Calculated properties

Co3NiSi8 (space group Cmmm)
functional: LDA
volume: 12 Å³ per atom

PbGeSe<sub>3</sub> (space group R3m)
functional: rev-vdW-DF2
formation energy: -0.2 eV per atom

CrFeSeTe (space group P3m1)
functional: PW91
remark: doubtful
density of states within about 0.2 eV of the Fermi level: 0.496 states/eV per atom
spin polarisation near the Fermi level: 83.00 %

hcp Ru (space group P63/mmc)
functional: GFN1-xTB (tight binding)
lowest optical phonon at the zone centre (negative if imaginary): 158.0 cm⁻¹

NbMoS2Se2 (space group P-6m2), +1.5% biaxial strain in the (0001) plane
functional: PBE+D3(BJ)
density of states within about 0.2 eV of the Fermi level: 0.503 states/eV per atom
energy relative to the unstrained cell: 6.117 meV/atom
mean in-plane stress, positive in tension: 3.368 GPa

Sc<sub>2</sub>InGaN<sub>4</sub> (space group Fmmm)
functional: PET-OMAD-S (machine-learned potential)
volume: 11 Å³ per atom

HfZrCN (space group R3m), (0001)-plane biaxial strain: -2%
functional: PET-OMAD-S (machine-learned potential)
energy relative to the unstrained cell: 14.05 meV/atom
mean in-plane stress, positive in tension: -9.599 GPa

Cr<sub>3</sub>Ni<sub>9</sub>Ga<sub>4</sub> (space group Pm-3m)
functional: PBE
magnetic moment: 0.7 μB per atom

VWS2Se2, nanosheet
functional: PBEsol
density of states within about 0.2 eV of the Fermi level: 0.629 states/eV per atom

HfSSe, ultrathin sheet
functional: LDA
remark: without LO-TO splitting
highest zone-center phonon: 315 cm⁻¹

alpha-FePO<sub>4</sub> (space group P3<sub>1</sub>21)
functional: PET-OMat-S (machine-learned potential)
remark: not the ground state
volume: 15 Å³ per atom
observed: volume = 13.73 Å³/atom (diffraction)

GdY3Fe4O12 (space group Pm)
functional: PBE+U
largest spin moment on one atom: 6.840 μB